Calculated properties

Cu1 Ni1 Zr4 (space group No. 123) was studied in EAM (force field), where its lowest zone-center optical phonon frequency (negative if imaginary) equals 90.76 cm⁻¹.

B2 O4 Sr1 (space group No. 66) was studied in r²SCAN, where its lowest zone-center optical phonon frequency (negative if imaginary) equals 35.07 cm⁻¹, its one-third of the trace of the high-frequency dielectric tensor equals 2.752 and its direction-averaged n(0) equals 1.659. Experimentally, B2 O4 Sr1 (Pbcn) has a refractive index of 1.66 (powder, at 589 nm, greatest principal value, grain immersion).

Ta1 Ti5 (space group No. 189) was studied in SCAN+rVV10 (remark: doubtful: it includes the strain energy of another functional's geometry), where its heat of formation equals 0.1 eV/atom.

Within TPSSh, La1 Se6 Sr2 Ta1 (space group No. 148) (constrained to the Ba2LaTaSe6 lattice) is found to have a calculated E_g^dir of 1.342 eV.

L12 MnPt3 (space group No. 221) was studied in MGGAC, where its magnetic moment per atom equals 1.2 μB per atom. When it is measured, the saturation moment per atom is 1.03 μB (Cu3Au type, 77 K).

Within TM, α-MgH2 (space group No. 136) is found to have a calculated electronic band gap of 4.0 eV.

chalcopyrite CuAlSe2 (space group I-42d) was studied in r²SCAN+D3(BJ), where its a equals 5.563 Å, its c equals 10.99 Å, its theoretical density equals 4.852 g/cm3, its average nearest-neighbor distance ⟨d_NN⟩ equals 2.396 Å and its minimum nearest-neighbour distance for Cu equals 2.405 Å. When CuAlSe2 (I-42d) is measured, a = 5.604 Å and the density is 4.7 g/cm³ (chalcopyrite).

Ba2 In2 O5 (space group No. 121) was studied in GGA-PBEsol, where its K_0 equals 98 GPa.

Within SG4, C1 Mo2 (space group No. 164) is found to have an average DOS within approximately ±0.4 eV of the Fermi level of 0.537 states/eV per atom.

Within BLYP, Au1 La1 Mn2 (space group No. 160) (remark: not the ground state) is found to have a magnetic moment per atom of 1.8 μB per atom.

Within r²SCAN, C1 Si1 (space group No. 44) (at 2 GPa) is found to have an a of 3.059 Å, a lattice constant b of 5.621 Å, a c of 5.198 Å, a theoretical density of 2.981 g/cm3, an average nearest-neighbor distance ⟨d_NN⟩ of 1.747 Å and a shortest C–neighbor distance in the first coordination shell of 1.622 Å. As measured, C1 Si1 (phase not stated) at ambient pressure has a density of 3.22 g/cm³ (whisker).

Ag1 Au1 Se6 Sr2 Y2 (space group No. 38) was studied in r²SCAN-L, where its heat of formation equals -1.6 eV/atom.

TiCu2 (space group P6/mmm) was studied in HSE, where its K_0 equals 137 GPa.

Within r²SCAN+D3(BJ), Ga6 S1 Se5 (space group No. 156) (at 1.5 GPa) is found to have an a of 3.699 Å, a c of 23.26 Å, a theoretical density of 5.092 g/cm3, an average nearest-neighbor distance ⟨d_NN⟩ of 2.414 Å, a shortest Se–neighbor distance in the first coordination shell of 2.433 Å and a longest Se–X distance (X = first-shell neighbor) of 2.436 Å.

Within r²SCAN, B2 Ca1 Hf1 O6 (space group No. 167) is found to have a lowest zone-center optical phonon frequency (negative if imaginary) of 48.83 cm⁻¹.

Within GGA-PBEsol, As1 Ca1 S1 Y1 (space group No. 160) is found to have a mean atomic volume of 23 Å^3/atom.

Ac1 Rb1 Se2 (space group No. 194) (constrained to the RbAcTe2 lattice) was studied in SevenNet-0 (machine-learned potential) (remark: without LO-TO splitting), where its highest Γ-point phonon frequency equals 126 cm⁻¹.

Within TPSSh, ScRhTe (space group F-43m) (+1.5% biaxial strain in the (001) plane) is found to have a calculated E_g^dir of 0.838 eV, a strain-induced change in total energy of 4.710 meV atom⁻¹ and an average in-plane normal stress (+ tensile, − compressive) of 2.697 GPa.

Within MS1, WIr (space group P4/nmm) is found to have an average DOS within approximately ±0.2 eV of the Fermi level of 0.653 states/eV per atom.

Within GGA-PBEsol, In1 Ti1 Zn1 Zr1 (space group No. 99) is found to have a K_0 of 110 GPa.

Pd1 Rh2 Zn1 (space group No. 119) was studied in GGA-PBEsol, where its heat of formation equals -0.2 eV/atom.

Within GGA-PBEsol, La2 S3 (space group No. 164) is found to have a static relative permittivity of 19. In experiments on La2 S3 (γ, Th3P4-defect structure, I-43d), the static permittivity is 17.2.

Within HSE, Ag4Li2InGa (space group P4/mmm) is found to have an average DOS within approximately ±0.2 eV of the Fermi level of 0.253 states/eV per atom.

La3AlC (space group Pm-3m) was studied in GGA-PBEsol, where its mean atomic volume equals 27 Å^3/atom.